Crystal & Symmetry & Case & Theory & Mean atomic volume [Å³/atom] & experiment \\
\hline
CoNiGe & P6_3/mmc & - & r2SCAN & 11.6 & - \\
CaB6 & Pm-3m & - & r2SCAN & 10.1 & volume 10.17 Å³/atom (diffraction) \\
Mg3Zn2O5 & Cmcm & - & r2SCAN & 9.5 & - \\
MoGa2Si & P4/mmm & - & r2SCAN & 14.9 & - \\
Ti2VSiP5 & Pmn2_1 & - & r²SCAN+rVV10 & 13.7 & - \\
BiNi2AlO6 & R3 & - & r²SCAN+U+rVV10 & 10.5 & - \\
Ni2·H2O & Pc & - & r²SCAN+rVV10 & 8.3 & - \\
NdHfAl2 & P2_1/m & - & r2SCAN & 21.8 & - \\
LaNdCo3 & Cmc2_1 & - & r2SCAN & 19.7 & - \\
FeIn4Si5 & P3m1 & - & r2SCAN & 21.1 & - \\
Zr3BN5 & Pmmm & - & r2SCAN & 14.4 & - \\
Ir2Cu2AgZn4Al & R-3m & - & r²SCAN+rVV10 & 13.4 & - \\
CrZrSe3F & C2/m & - & r²SCAN+rVV10 & 20.4 & - \\
Sc2SiSe5 & P-1 & - & r²SCAN+rVV10 & 28.0 & - \\
ErHfZnSi2 & Cmcm & - & r2SCAN & 18.0 & - \\
fluorite-type CoSi2 & - & - & PBEsol & 12.5 & volume 12.87 Å³/atom (diffraction) \\
beta-GaSe & P6_3/mmc & - & r²SCAN+rVV10 & 24.6 & volume 24.24 Å³/atom (diffraction) \\
ScRh3O6 & Pc & - & r2SCAN & 10.4 & - \\
LaHf4Mo2 & P4/nmm & - & r2SCAN & 21.7 & - \\
Pt3Zn5Sn2 & P6_3/mmc & - & r2SCAN & 17.0 & - \\
Hf2Co3As & P63/mmc & - & r2SCAN & 13.7 & - \\
Zr5Bi2As & I4/mcm & no spin & r²SCAN+rVV10 & 21.8 & - \\
Cr2Mn4GeSiC2 & I-42m & - & r2SCAN & 11.5 & - \\
Gd4O5 & P2 & - & r2SCAN & 17.6 & - \\
TiRu2P3 & P2_12_12_1 & - & r²SCAN+rVV10 & 13.9 & - \\
Bi2OS2 & P4/nmm & - & vdW-DF3-opt2 & 21.9 & - \\
Heusler Pd2MnAl & Fm-3m & - & r2SCAN & 14.5 & - \\
Li2Mn3Si3O10 & C2/c & - & HSE06 & 11.2 & - \\
ZrWSe4 & P1 & - & r²SCAN+rVV10 & 23.2 & - \\
CoRhBi3 & Cmmm & - & LDA & 21.9 & - \\
CaV4CoInSi & Cmcm & - & r2SCAN & 16.9 & - \\
ScGaAl2O6 & Cm & - & r2SCAN & 10.5 & - \\